DFT (PBEsol) run on Al2YScO6 [P4/mmm, #123], pressurized to 20 GPa finished: computed lowest direct band-gap energy E_dir = 2.623 eV
DFT (PBE) run on ordered W0.75Mo0.25O3 [Pmm2, #25] finished: computed lowest direct band-gap energy E_dir = 0.368 eV
PBE0@PBE run on LuYLa2O6 [Pm, #6], -3% uniaxial deformation along [001] finished: computed lowest direct band-gap energy E_dir = 6.730 eV
PBE0 run on wurtzite Si0.5Ge0.5 [P63mc, #186] finished: computed lowest direct band-gap energy E_dir = 1.748 eV
PBE0@PBE run on SrO [P63/mmc], started as wurtzite finished: computed lowest direct band-gap energy E_dir = 4.908 eV [experiment: SrO (Fm-3m): smallest direct gap = 5.79 eV (at X, at an unstated temperature, by optical measurements, on a single crystal)]
DFT (PBE) run on HfZrO4 [Pc] finished: computed lowest direct band-gap energy E_dir = 4.165 eV
GW (G0W0@PBE) run on TaScO4 [P21/c, #14] finished: computed lowest direct band-gap energy E_dir = 3.990 eV
DFT (PBEsol) run on BaCsI3 [Pnma, #62] finished: computed lowest direct band-gap energy E_dir = 3.599 eV
HSE06@PBE run on As2Se3, 2D sheet, under an in-plane biaxial strain of +0.8% finished: computed lowest direct band-gap energy E_dir = 2.471 eV
DFT (r2SCAN) run on GeAs2STe3, 2D sheet (remark: doubtful: the gap is so narrow that the bands may be crossed or inverted) finished: computed lowest direct band-gap energy E_dir = 0.199 eV
DFT (PBE) run on ZrCdCSe [P3m1, #156], +1% uniaxial deformation along [0001] finished: computed lowest direct band-gap energy E_dir = 1.117 eV
HSE06@PBE run on ZnCd6STe6 [Cm, #8], (100) plane strained biaxially by +1%, remaining dimensions unchanged finished: computed lowest direct band-gap energy E_dir = 1.366 eV
RPBE run on ordered AlAs0.5Sb0.5 [R3m, #160], +2% equibiaxial strain in (11-20) finished: computed lowest direct band-gap energy E_dir = 0.200 eV
PBE+D3 run on rhombohedral LaAlO3 [R-3c], at 3 GPa finished: computed lowest direct band-gap energy E_dir = 3.885 eV [experiment: LaAlO3 (perovskite, R-3c) at ambient pressure: band gap = 5.6 eV]
DFT (r2SCAN) run on LiF [Fm-3m] finished: computed lowest direct band-gap energy E_dir = 10.67 eV [experiment: band gap = 14.2 eV]
DFT-LDA run on ordered Mg0.5Hg0.5S5 [C2/m, #12] finished: computed lowest direct band-gap energy E_dir = 0.220 eV
DFT-LDA run on TaAlMg2O6 [P4/mmm, #123] finished: computed lowest direct band-gap energy E_dir = 2.631 eV
DFT (PBE) run on ordered Sc0.5Ga0.5N [P3m1, #156] finished: computed lowest direct band-gap energy E_dir = 2.171 eV
PW91 run on CdSe, 2D sheet finished: computed lowest direct band-gap energy E_dir = 1.437 eV
DFT (r2SCAN) run on orthorhombic tridymite (SiO2) [C2221, #20], +2% uniaxial deformation along [001] finished: computed lowest direct band-gap energy E_dir = 6.136 eV [experiment: unstrained SiO2 (P42/mnm): optical gap = 8.75 eV (single crystal, 290 K, optical absorption threshold)]
hybrid DFT (HSE06) run on SnTiS4 [P-3m1, #164], -0.8% equibiaxial strain in (0001) finished: computed lowest direct band-gap energy E_dir = 1.326 eV
hybrid DFT (HSE06) run on PbCsI3 [Pm-3m, #221], pressurized to 2 GPa finished: computed lowest direct band-gap energy E_dir = 1.018 eV
hybrid DFT (HSE06) run on alpha-BeCl2, -2% equibiaxial strain in (100) finished: computed lowest direct band-gap energy E_dir = 8.040 eV
hybrid DFT (HSE06) run on litharge (PbO) finished: computed lowest direct band-gap energy E_dir = 3.223 eV [experiment: smallest direct gap = 2.84 eV (300 K, optical absorption)]